DFT results

[optB88-vdW] VIr2Rh (space group P4/mmm), -2% biaxial strain in the (110) plane: density of states within about 0.2 eV of the Fermi level = 0.554 states/eV per atom, mean Fermi velocity = 4.939 10⁵ m/s, energy relative to the unstrained cell = 24.06 meV/atom, mean in-plane stress, positive in tension = -14.24 GPa
[DFT (PBEsol)] CuAgTiHf (space group No. 99): theoretical band gap = 0.00 eV
[DFT (PBEsol)] InPd2Ca2 (space group No. 71): bulk modulus = 68 GPa
[DFT (r2SCAN)] InAl4Sb5 (space group I-4), on the lattice of GaAl4Sb5: static permittivity = 12.0
[r²SCAN+D3(BJ)] epsilon-InSe (space group P-6m2), at 4 GPa: lattice constant a = 3.921 Å, lattice constant c = 16.01 Å, density = 6.038 g/cm³, mean distance to the nearest neighbour = 2.605 Å, shortest distance from In to its first shell of neighbours = 2.604 Å, longest distance from In to its first shell of neighbours = 2.728 Å [experiment: InSe (P-6m2) at ambient pressure: a = 4.005, c = 16.64 Å (X-ray diffraction); InSe (rhombohedral, R3m) at ambient pressure: density = 5.53 g/cm³]
[hybrid DFT (HSE06)] 15R-silicon carbide: theoretical smallest direct gap = 4.269 eV [experiment: SiC (cubic, F-43m): smallest direct gap = 6.0 eV (300 K)]
[DFT (PBEsol)] CuRhTi4 (space group No. 123): resistivity times mean free path, ρλ (along c) = 32.52 10⁻¹⁶ Ω m², Poisson's ratio (Hill average) = 0.301, longitudinal speed of sound in a polycrystal = 6.104 km/s, transverse speed of sound in a polycrystal = 3.259 km/s, elastic Debye temperature = 440.1 K
[SevenNet-0 (machine-learned potential)] NiCu2ScB (space group No. 123): energy of formation = -0.25 eV per atom